Calculated properties

crystal & space group & system & functional & remark & result & expt. \\
\hline
SrTe & P63/mmc & +1.2% uniaxial strain along [11-20] & PBEsol on HSE06 bands + spin-orbit coupling & - & one-third of the trace of the electron mobility tensor at 300 K 49.64 cm2/V·s; electron mobility parallel to the applied stress at 300 K 65.45 cm2/V·s; average electron mobility perpendicular to the stress at 300 K 41.74 cm2/V·s; one-third of the trace of the hole mobility tensor at 300 K 58.91 cm2/V·s; μ$_{h}$ along the stress axis at 300 K 60.56 cm2/V·s; average μ$_{h}$ normal to the stress axis at 300 K 58.08 cm2/V·s & - \\
Pb$_{2}$AuI$_{7}$ & P-1 & - & PBEsol & - & enthalpy of formation -0.61 eV/atom & - \\
MgTiIrIn & F-43m & - & PET-OMAD-S (machine-learned potential) & - & enthalpy of formation -0.38 eV/atom & - \\
Rb2CaMgBi2 & P-4m2 & - & r2SCAN+D3(BJ) & doubtful & direction-averaged optical dielectric constant 7.041; mean long-wavelength refractive index 2.654 & - \\
ScCdNi4 & F-43m & +2% uniaxial strain along [001], other dimensions held & HSE06 & - & DOS within ~0.2 eV of E$_{F}$ 0.455 states/eV per atom; strain energy 3.388 meV/atom; uniaxial stress (tension positive) 4.007 GPa & - \\
SrZnAg & P-6m2 & constrained to the SrAuAg lattice & mBEEF & doubtful & Fermi-surface average of v$_{F}$ 5.880 10⁵ m/s & - \\
CdZn$_{5}$O$_{6}$ & P3m1 & - & PET-OMat-S+D3(BJ) (machine-learned potential) & - & volume per atom 12.8 Å^3/atom & - \\
ordered Sc$_{0.25}$In$_{0.25}$Al$_{0.5}$N & C2/m & - & HLE17 & - & calculated bandgap 2.23 eV & - \\
ordered SrNiRuSi$_{1.5}$Ge$_{0.5}$ & C2 & - & PBEsol & - & bulk modulus 94 GPa & - \\
MgGeP2O8 & C2/m & -1% uniaxial strain along [001] & PBEsol & - & lowest q = 0 optical phonon frequency ν$_{opt}$ (minus sign if imaginary) 155.3 cm-1; direction-averaged optical dielectric constant 3.132; mean long-wavelength refractive index 1.770 & - \\
CsRbTe & P42/mmc & - & HSE06 & - & calculated bandgap 2.43 eV & - \\
SrGaH5 & F-43m & on the lattice of BaGaH5 & r2SCAN & without LO-TO splitting & top zone-centre optical mode 1860 cm-1 & - \\
Sn2SSeTe2 & R3m & - & HSE06 & - & calculated bandgap 0.00 eV & - \\
tetragonal lead(II) titanate & P4mm & - & PBEsol on HSE06 bands + spin-orbit coupling & - & one-third of the trace of the hole mobility tensor at 300 K 61.21 cm2/V·s; basal-plane hole mobility at 300 K 76.33 cm2/V·s; hole mobility μ$_{h}$ along [001] at 300 K 30.96 cm2/V·s; μ$_{h}$ along the stress axis at 300 K 76.33 cm2/V·s; average μ$_{h}$ normal to the stress axis at 300 K 53.65 cm2/V·s & - \\
ordered GaP$_{0.25}$As$_{0.75}$ & Pmm2 & - & PBEsol & without LO-TO splitting & top zone-centre optical mode 349 cm-1 & - \\
KCuO & I4/mmm & (001) biaxial strain, ε = +1.5% & SevenNet-l3i5 (machine-learned potential) & - & volume per atom 20.7 Å^3/atom & unstrained KCuO (I4/mmm): volume = 19.82 Å³/atom (diffraction) \\
SrHgF$_{4}$ & P4/mmm & - & HSE06 & doubtful: it includes the strain energy of another functional's geometry & mixing enthalpy with respect to Fm-3m SrF$_{2}$ and Fm-3m HgF$_{2}$ 7.714 meV/atom & - \\
low-cristobalite AlPO4 & C2221 & - & OFR2 & - & volume per atom 13.9 Å^3/atom & AlPO4 (P3121): volume = 12.86 Å³/atom (diffraction) \\
ThCr2Si2-type LaCo$_{2}$P$_{2}$ & - & at p = 4 GPa & PBEsol & - & DOS within ~0.2 eV of E$_{F}$ 0.748 states/eV per atom; spin polarization near the Fermi level 38.24 %; maximum local spin moment 0.369 μ_B & LaCo2P2 (tetragonal ThCr2Si2-type, I4/mmm) at ambient pressure: ordered moment = 0.44 μB (for Co, neutron powder diffraction) \\
ordered Mg$_{0.25}$Cd$_{0.5}$Hg$_{0.25}$S & P3m1 & - & PET-MAD-S 1.6+D3(BJ) (machine-learned potential) & - & lowest q = 0 optical phonon frequency ν$_{opt}$ (minus sign if imaginary) 25.01 cm-1; lattice thermal conductivity at 300 K, averaged over x, y and z 2.971 W/mK; phonon thermal conductivity perpendicular to the c-axis at 300 K 3.961 W/mK; lattice thermal conductivity κ$_{L}$ along c at 300 K 0.991 W/mK; direction-averaged lattice contribution to the thermal conductivity at 300 K with every element isotopically pure 3.054 W/mK & - \\
CsScCdI$_{6}$ & P312 & - & HSE06 & - & lowest q = 0 optical phonon frequency ν$_{opt}$ (minus sign if imaginary) 27.17 cm-1 & - \\
YTeF & P-6m2 & - & PET-MAD-S 1.6 (machine-learned potential) & - & enthalpy of formation -2.88 eV/atom & - \\
ordered InAs$_{0.25}$Sb$_{0.75}$ & Pmm2 & (001) biaxial strain, ε = -1% & PBEsol & without LO-TO splitting & top zone-centre optical mode 204 cm-1 & - \\
La$_{2}$YF$_{3}$At$_{6}$ & Cm & - & HSE06+D3(BJ) & - & calculated bandgap 2.87 eV & - \\
dehydroxylated pyrophyllite (Al2Si4O11) & P-1 & +0.75% biaxial strain in the (001) plane & r2SCAN+D3(BJ) & - & lowest q = 0 optical phonon frequency ν$_{opt}$ (minus sign if imaginary) 93.45 cm-1 & - \\
K$_{2}$Li$_{2}$ThO$_{4}$ & C2/m & - & PBEsol & - & lowest q = 0 optical phonon frequency ν$_{opt}$ (minus sign if imaginary) 80.00 cm-1; direction-averaged optical dielectric constant 3.223; mean long-wavelength refractive index 1.795 & - \\
Cs$_{3}$CuF$_{6}$ & P-1 & at p = 4 GPa & SevenNet-l3i5 (machine-learned potential) & doubtful & volume per atom 19.2 Å^3/atom & - \\
InAlSe2 & Cc & - & LDA & - & harmonic mean of the directional hole effective masses 0.517 m_e & - \\
ordered CoSi$_{1.5}$Ge$_{0.5}$ & Pn-3m & - & PBEsol & - & maximum zone-centre vibrational frequency of the computational cell 360.4 cm-1; mixing enthalpy with respect to Fm-3m CoSi$_{2}$ and Fm-3m CoGe$_{2}$ 33.67 meV/atom & - \\
Sc3S2 & R-3m & +2.25% shear strain between [11-20] and [0001] & r2SCAN & - & lowest q = 0 optical phonon frequency ν$_{opt}$ (minus sign if imaginary) 129.5 cm-1 & - \\
hcp metallic silver & - & (11-20) biaxial strain, ε = -2% & LDA & - & DOS within ~0.2 eV of E$_{F}$ 0.265 states/eV per atom; Fermi-surface average of v$_{F}$ 13.76 10⁵ m/s; strain energy 6.614 meV/atom; mean in-plane stress (negative in compression) -2.874 GPa & - \\
MgAg2GeSe4 & I-42m & - & PBEsol & doubtful: the gap is so narrow that the bands may be crossed or inverted & calculated bandgap 0.09 eV & - \\